First-principles data

PBEsol run on Fe2MoB4 (Immm, no. 71) finished: magnetization M = 0.19 Bohr magnetons per atom
PBEsol run on GaInPAs (R3m, no. 160), neutral In monovacancy, simulation box of 28 atoms finished: average nearest-neighbor outward relaxation at the defect site = -0.455 angstrom, maximum displacement of a host atom from its unrelaxed position = 0.573 angstrom
PBE run on TiMo, (010) film, about 12 Å thick ({110} on the underlying cubic axes), with Ni for the outermost Ti finished: N(E) within ~0.2 eV of EF = 1.297 states/eV per atom, spin polarization near the Fermi level = 0.16 %, maximum local spin moment = 0.298 μ_B
RPBE run on PtPd3GeSi3 (Pm, no. 6) (remark: doubtful: it includes the strain energy of another functional's geometry) finished: mixing energy relative to Pt4GeSi3 and Pd4GeSi3 in the Pm structure = -7.041 meV/atom
HSE06@PBE run on Cs2FI (P4/mbm, no. 127) finished: computed band gap Eg = 4.16 eV
PBEsol run on TiGeSi (F222, no. 22), (110) facet, slab thickness = 8.4 Å finished: work function φ = 4.07 eV
r2SCAN run on tetradymite (Bi2Te2S) (R-3m, no. 166), freestanding sheet, layer count 1 finished: electron affinity (EA) = 4.43 eV
MEAM (force field) run on PdFe (P6_3/mmc, no. 194) finished: volume per atom = 13.7 A^3/atom
PET-OMat-S (machine-learned potential) run on CoAg (P4/nmm) finished: arithmetic mean of the Voigt and Reuss shear moduli = 38.83 GPa, E_Hill = 104.7 GPa, C11 = 169.8 GPa, C12 = 72.44 GPa, C13 = 103.8 GPa, C33 = 139.0 GPa
PET-OMAD-S (machine-learned potential) run on SiC (Amm2, no. 38), neutral H interstitial, biaxially strained by +3% in the ordered crystal's own (001) plane, supercell of 32 atoms, silicon-rich finished: E_form = 0.73 eV
PBE run on GaSe, neutral Ga monovacancy in a sheet, simulation box of 64 atoms finished: total spin magnetic moment of the cell = 1 μ_B, maximum local spin moment = 0.126 μ_B
MS2 run on TiSiC2 (P3m1, no. 156), (11-20) facet, slab thickness = 9.7 Å finished: electron affinity (EA) = 3.14 eV
BLYP run on Sn2Si3Ge5 (Cm, no. 8), substitutional P on the Ge site (site 2 of 5), 1 out of 15 (remark: doubtful: it includes the strain energy of another functional's geometry) finished: energy of substitution = 0.42 eV
SevenNet-0 (machine-learned potential) run on BaGe5 (Imma) finished: volume per atom = 24.3 A^3/atom [experimental value: volume = 23.24 Å³/atom (293 K, diffraction)]
PBE run on Sn3Ge2Si (P3m1, no. 156), substitutional Al on the Sn site (next to 3 Ge and 1 Sn), 1 out of 12 finished: N(E) within ~0.4 eV of EF = 0.140 states/eV per atom
PBEsol run on Ta3CN2 (Amm2, no. 38), (010) facet, slab thickness = 9.2 Å finished: E_surf = 3.50 J/m²